| compound | symmetry | system | theory | remark | result | experiment |
|---|---|---|---|---|---|---|
| FeCo4 | Immm | (001) surface, 18.9 Å film | vdW-DF-cx | doubtful: it includes the strain energy of another functional's geometry | E_surf 3.22 J m⁻² | - |
| rock-salt scandium(III) nitride(110) slab | - | slab thickness = 11.1 Å | DFT-LDA | - | near-Fermi-level density of states (DOS, window half-width ≈ 0.2 eV) 0.072 states/eV per atom | - |
| tetragonal V₅B₂Si | #140 | - | r2SCAN meta-GGA | - | near-Fermi-level density of states (DOS, window half-width ≈ 0.4 eV) 0.429 states/eV per atom | - |
| LiNbO3-type lithium metatantalate | - | - | MACE-MPA-0+D3(BJ) (machine-learned potential) | - | average volume per atom 10.6 Å³/atom | volume 10.57 Å³/atom (293 K, diffraction) |
| trigonal TiMoC | #156 | - | PET-OMAD-S (machine-learned potential) | doubtful: the cell is unstable against strain in DFT | B_0 212 GPa | - |
| SnGe2 | P-3m1 | (10-11) surface, 7.0 Å film, hydrogen-capped | GGA-PBE | - | slab thickness between the outermost non-H nuclei 4.683 Å; shortest distance between non-H atoms 2.485 Å | - |
| monoclinic TaNbAs₂P₂ | #8 | - | LAK | - | near-Fermi-level density of states (DOS, window half-width ≈ 0.4 eV) 0.092 states/eV per atom | - |
| tetragonal SnGeTe₂ | #123 | neutral tellurium vacancy (VTe) (next to 2 Ge and 4 Sn), 32-site supercell, all Δμ = 0 relative to the elemental phases | r2SCAN meta-GGA | doubtful: it includes the strain energy of another functional's geometry | ΔE_f 1.83 eV | - |
| monoclinic Mo₂S₂SeTe | #6 | - | SevenNet-0+D3(BJ) (machine-learned potential) | - | formation enthalpy -0.77 eV/atom | - |
| tetragonal MgZnO₂(110) slab | #123 | slab thickness = 6.4 Å | MACE-MPA-0 (machine-learned potential) | - | E_surf 0.73 J m⁻² | - |
| ZnGa₂S₄ (zinc gallium sulfide) | - | (101) film, thickness ≈ 9 Å, indices referred to the ordered cell, Te substituted for the outermost S | GGA-PBEsol | - | mean nearest-neighbor separation 2.297 Å; thickness excluding van der Waals radii 9.300 Å; distance from a substituent to the closest unsubstituted atom of the slab 2.465 Å | - |
| CsCl-type iron rhodium(110) slab | - | slab thickness = 10.5 Å | DFT-LDA | - | vacuum work function 5.21 eV | - |
| trigonal Mg₂CdZn₃O₆ | #157 | - | AM05 | - | directionally averaged hole effective mass (harmonic mean) 0.663 m_e; CdZnO₂–MgZnO₂ mixing energy (P3m1 endmembers as reference) -10.45 meV/atom | - |
| TiSnSe | P3m1 | - | MACE-MPA-0 (machine-learned potential) | - | formation enthalpy -0.54 eV/atom | - |
| CdBr2 | - | In substituting for Cd in a sheet, 1 in 12 | HSE06 hybrid DFT | - | ionization potential (IP) 5.65 eV | - |
| Al5P2As3 | R3m | (11-20) surface, 8.0 Å film | AM05 | - | ionization potential (IP) 5.35 eV | - |
| WSSe | P-3m1 | sheet, 3 layers | PBE+D3(BJ) | doubtful | ionization potential (IP) 5.17 eV | - |
| tetragonal Ga₃AsSb₂ | #119 | - | DFT-LDA | - | calculated energy gap 0.00 eV | - |
| tetragonal LuGe₂NbO₈ | #119 | - | r2SCAN meta-GGA | - | formation enthalpy -2.53 eV/atom | - |
| rhombohedral In₃GaAs₄ | #160 | iron at the gallium position (FeGa), 1/4 substitution | PET-OMat-S (machine-learned potential) | - | energy of substitution 1.72 eV | - |
| zinc-blende GaP | F-43m | (110) surface, 11.7 Å film | GGA-PBE | - | electron affinity 4.12 eV | electron affinity 3.74 eV ((110) face, photoemission ionisation energy less the band gap) |
| trigonal Sn₃C₂Ge | #156 | - | GGA-PBEsol | - | near-Fermi-level density of states (DOS, window half-width ≈ 0.2 eV) 0.245 states/eV per atom | - |
| tetragonal HfO₂ (hafnium(IV) oxide) | #137 | neutral hafnium vacancy (VHf), 48-atom host supercell, O-rich regime | MACE-MPA-0+D3(BJ) (machine-learned potential) | - | ΔE_f 5.12 eV | - |
| La2Ni4SiGe3 | Amm2 | - | GGA-PBEsol | - | formation enthalpy -0.76 eV/atom | - |
| cubic cobalt diselenide(001) slab | - | slab thickness = 5.8 Å | GGA-PBE | - | net spin moment 0.33 μB/atom | - |
| Y2ScInN4 | I-4m2 | (100) surface, 9.6 Å film | r2SCAN meta-GGA | - | electron affinity 2.12 eV | - |
| vanadium(IV) oxide(R) | - | (100) surface, slab thickness = 4.5 Å | GGA-PBEsol | - | vacuum work function 5.45 eV | VO2 (P21/c): work function 4.81 eV |
| HgZnSe2 | P3m1 | (11-20) surface, 6.2 Å film | HSE06 hybrid DFT | - | calculated energy gap 2.36 eV | - |
| monoclinic LiAgF₄ | #14 | - | r²SCAN+SOC | doubtful: it includes the strain energy of another functional's geometry | formation enthalpy -1.86 eV/atom | - |
| zinc-blende gallium mononitride | - | oxygen at the nitrogen position (ON), 1/16 substitution | r2SCAN meta-GGA | doubtful | energy of substitution -0.66 eV | - |
| NbWReS₆ | - | neutral sulfur vacancy (VS) (next to 2 Nb and 1 W) in a sheet, supercell of 27 atoms | HSE06@PBE | - | electron affinity 4.22 eV | - |
| orthorhombic Mg₂ZnO₃ | #71 | - | GGA-PBE | - | cell length a 3.029 Å; cell length b 4.275 Å; c lattice constant 9.073 Å | - |